Computed values

Compound  Space group  experiment  Theory  Remark  V/N [A^3/atom]
Sr4In2Au6SnGe7  I-42m, tetragonal  -  HSE06 hybrid DFT  -  22.6
Si3C  Cmcm, orthorhombic  -  r2SCAN meta-GGA  -  14.9
HfAg4  I4/mmm, tetragonal  -  DFT-LDA  -  17.0
Po2SO3  Pn-3m, cubic  -  r2SCAN meta-GGA  -  16.4
Na2RaSnSe4  I-42m, tetragonal  -  r2SCAN meta-GGA  -  31.1
MgO  Cm, monoclinic  MgO (Fm-3m): volume = 9.34 Å³/atom (296 K, diffraction)  rigid-ion Morse (force field)  -  12.1
HfS2  Fd-3m  -  SG4  -  22.0
VSe2H  R3m, rhombohedral  -  vdW-DF3-opt1  -  14.8
Rh12TiAl3  Fmm2, orthorhombic  -  PET-MAD-S 1.6 (machine-learned potential)  -  13.8
CdHgZnTe3  P3m1, trigonal  -  r2SCAN meta-GGA  -  33.1
Sr4Pt2Cd6Al5Ga3  Fmm2, orthorhombic  -  DFT (PBEsol)  -  22.3
Mg2PbSiP4  I-4, tetragonal  -  HSE06 hybrid DFT  -  23.4
Al2Ga2NPAs2  C2, monoclinic  -  r2SCAN meta-GGA  -  18.6
Ga2AsSb  Pmn21, orthorhombic  -  DFT (PBEsol)  -  25.5
Ag6ZrSnSe8  Amm2  -  r2SCAN meta-GGA  -  27.3
TlCuF3  I4/mcm, tetragonal  -  SevenNet-l3i5 (machine-learned potential)  -  15.0
Sn4TeSe3  Pm-3m, cubic  -  r2SCAN meta-GGA  -  28.5
HfTiO4  P2/c, monoclinic  -  SevenNet-0 (machine-learned potential)  doubtful: the cells may differ in a second way, such as a distortion that only some of them made, so their differences needn't come from the stated change  11.4
Sr5CaSSe3Te2  Cm, monoclinic  -  r2SCAN meta-GGA  -  31.9
In2Al2BP5  Cm  -  DFT (PBEsol)  -  20.1
NbCoP  P-62m, hexagonal  -  PET-OMat-S (machine-learned potential)  -  13.0
Ti2TaRh3  P4/mmm, tetragonal  -  DFT (PBEsol)  -  14.7
Cs2CaZn2Se3S  Cm, monoclinic  -  DFT (PBEsol)  -  27.9
ZrRu2Ge2  I4/mmm, tetragonal  -  MACE-MPA-0 (machine-learned potential)  -  17.1
Ga5AlN3Sb3  Cm, monoclinic  -  r2SCAN meta-GGA  -  18.4
Zn2CdInGa2  P4mm, tetragonal  -  DFT (PBEsol)  -  18.7
Co4Zn4Sn2SiGe  Imm2  -  MACE-MPA-0 (machine-learned potential)  -  15.7
Cs3Bi2Cl9  P321  -  DFT (PBEsol)  -  33.8
CoPtCu  I4mm  -  r2SCAN meta-GGA  -  12.8
NaLiMgZrSe4  P2/m, monoclinic  -  MACE-MPA-0 (machine-learned potential)  -  22.4
VRh5  Cmmm, orthorhombic  -  DFT (PBEsol)  -  13.3
Ta2Mo2C3  C2/m, monoclinic  -  PET-OMat-S (machine-learned potential)  -  12.0